Simulation summary

compound  space group  case  observed  method  remark  formation enthalpy [eV/atom]
TiTaW$_2$  P$\bar{3}$m1, no. 164  -  -  r²SCAN  -  0.0
Sr2ScVO6  I4/m  -  -  GGA-PBE  -  -3.0
ordered W$_{0.5}$Mo$_{0.5}$Te$_{0.75}$S$_{0.25}$Se  Pm, no. 6  -  -  revTPSS  doubtful: it includes the strain energy of another functional's geometry  -0.5
ordered Hf$_{0.5}$Ti$_{0.5}$Ge  Amm2, no. 38  -  -  DFT-LDA  doubtful: it includes the strain energy of another functional's geometry  -0.5
half-Heusler YNiBi  F-43m  -  -  GGA-PBEsol  -  -0.7
CdI2-type MgBr$_2$  P$\bar{3}$m1, no. 164  -  formation enthalpy = -524.3 kJ/mol, or -1.811 eV/atom (hexagonal, 298 K)  PBE+D3(BJ)  -  -1.7
CoAgAl$_2$  P4/mmm, no. 123  -  -  DFT-LDA  doubtful: it includes the strain energy of another functional's geometry  -0.4
InVSe4  Pmn21  sheet, 1 layer  -  DFT-LDA  doubtful: it includes the strain energy of another functional's geometry  -0.3
MoReS$_4$  C2/m, no. 12  -  -  PET-MAD-S 1.6 (machine-learned potential)  doubtful: it includes the strain energy of another functional's geometry  -0.7
alpha-NaS  P-62m  -  formation enthalpy = -201.3 kJ/mol (298 K)  GGA-PBE  -  -0.8
ordered Zn$_{0.25}$Cd$_{0.75}$S  P$\bar{4}$3m, no. 215  -  -  WC  doubtful: it includes the strain energy of another functional's geometry  -0.7
Ga3AsSb2  Cmc21  -  -  MACE-MPA-0 (machine-learned potential)  -  -0.2
In2Ga2PAs2Sb  Pm  -  -  GGA-PBE  -  -0.2
Ba$_2$SnAs$_2$  Cmc2$_1$, no. 36  -  -  DFT-LDA  doubtful: it includes the strain energy of another functional's geometry  -0.9
B2 TiRu  -  -  formation enthalpy = -154 kJ/mol (calorimetry)  GGA-PBE  -  -0.7
Ca$_2$GaSn  Amm2, no. 38  -  -  PET-OMat-S (machine-learned potential)  -  -0.6
Sr$_2$TiPbO$_6$  P4mm, no. 99  -  -  GGA-PBE  -  -2.4
BeZnO$_2$  P3m1, no. 156  -  -  optB86b-vdW  doubtful: it includes the strain energy of another functional's geometry  -2.1
Pb2CGe  R3m  -  -  SevenNet-l3i5 (machine-learned potential)  -  1.0
SnSe$_2$O$_6$  P2$_1$/c, no. 14  -  -  r2SCAN+rVV10  doubtful: it includes the strain energy of another functional's geometry  -1.2
Sr2HfRuO6  I4/m  -  -  PBE+rVV10L  -  -2.7
Ta$_4$NbWCN$_5$  Pm, no. 6  -  -  PET-OMat-S (machine-learned potential)  -  -0.9
Td-WSe$_2$  -  -  WSe2 (P63/mmc): formation enthalpy = -185.3 kJ/mol (298 K)  PET-OMat-S+D3(BJ) (machine-learned potential)  -  -0.4
Ag4In7Bi  Amm2  -  -  optB88-vdW  doubtful: it includes the strain energy of another functional's geometry  0.0